{"compound": "ordered HfS0.5Se1.5", "space_group": "P-1, No. 2", "method": "rVV10", "volume [Å³ per atom]": 26}
{"compound": "MoAlB4", "space_group": "P6/mmm, No. 191", "system": "-1.6% uniaxial deformation along [1-100]", "method": "HSE06", "volume [Å³ per atom]": 8}
{"compound": "CsAlS2", "space_group": "Ama2, No. 40", "method": "PET-OMAD-S (machine-learned potential)", "volume [Å³ per atom]": 33}
{"compound": "ordered AgIn0.5Al0.5SSe", "space_group": "C2, No. 5", "method": "PET-OMat-S (machine-learned potential)", "volume [Å³ per atom]": 25}
{"compound": "BiSb3SeTe5", "space_group": "Pm, No. 6", "method": "r2SCAN+D3(BJ)", "volume [Å³ per atom]": 32}
{"compound": "AlBP2", "space_group": "Pmn21", "method": "PBEsol", "volume [Å³ per atom]": 16}
{"compound": "SrPdCd4", "space_group": "F-43m, No. 216", "method": "LAK", "volume [Å³ per atom]": 25}
{"compound": "TiN", "space_group": "Pm-3m", "measured": "TiN (Fm-3m): volume 9.49 Å³/atom (diffraction)", "method": "LDA", "volume [Å³ per atom]": 11}
{"compound": "Na3Cl2Br", "space_group": "P-3m1", "method": "SevenNet-0+D3(BJ) (machine-learned potential)", "volume [Å³ per atom]": 23}
{"compound": "rock-salt BeO", "measured": "BeO (P63mc): volume 6.90 Å³/atom (diffraction)", "method": "MACE-MPA-0 (machine-learned potential)", "volume [Å³ per atom]": 6}
{"compound": "Fr2Li3IBr4", "space_group": "Cm, No. 8", "method": "PET-MAD-S 1.6+D3(BJ) (machine-learned potential)", "volume [Å³ per atom]": 33}
{"compound": "InSnF5", "space_group": "Immm, No. 71", "system": "(001) plane strained biaxially by +1.5%", "method": "r2SCAN+SOC", "volume [Å³ per atom]": 21}
{"compound": "β-CuI", "space_group": "P-3m1, No. 164", "measured": "CuI (F-43m): volume 27.74 Å³/atom (diffraction)", "method": "HSE06+D3", "volume [Å³ per atom]": 28}
{"compound": "Ti6CSb", "space_group": "R-3, No. 148", "method": "optB88-vdW", "volume [Å³ per atom]": 16}
{"compound": "Zn4InGaO7", "space_group": "P63/mmc, No. 194", "system": "+2% uniaxial deformation along [1-100]", "method": "PET-OMat-S (machine-learned potential)", "volume [Å³ per atom]": 12}
{"compound": "2H-SiC", "system": "+1% uniaxial deformation along [11-20]", "measured": "unstrained SiC (P63mc): volume 10.34 Å³/atom (diffraction)", "method": "PET-MAD-S 1.6 (machine-learned potential)", "volume [Å³ per atom]": 10}